Computed values

formula & symmetry & system & functional & average volume per atom [Å³/atom] & experiment \\
\hline
orthorhombic hafnium pentatelluride (HfTe5) & Cmcm, #63 & -2% biaxial strain parallel to (010) & SevenNet-0+D3(BJ) (machine-learned potential) & 31 & unstrained HfTe5 (Cmcm): volume 32.95 Å³/atom (diffraction) \\
orthorhombic AuLaCaSi3 & Amm2, #38 & - & DFT (LDA) & 21 & - \\
SrPbTi2O6 & P4/mmm & - & DFT (LDA) & 12 & - \\
trigonal CrTi7N8 & P-3m1, #164 & - & SevenNet-l3i5 (machine-learned potential) & 10 & - \\
Fe2PtPd & P4/mmm & spins alternating (001) planes & DFT-PBEsol & 13 & - \\
cubic lithium yttrium bromide (Li3YBr6) & Fm-3m, #225 & - & MACE-MPA-0 (machine-learned potential) & 33 & - \\
tetragonal Ni2AsBr & P-4m2, #115 & - & PET-OMat-S (machine-learned potential) & 19 & - \\
Hf3ZrO8 & C2/m & -3% biaxial strain in the (001) plane & LAK & 12 & - \\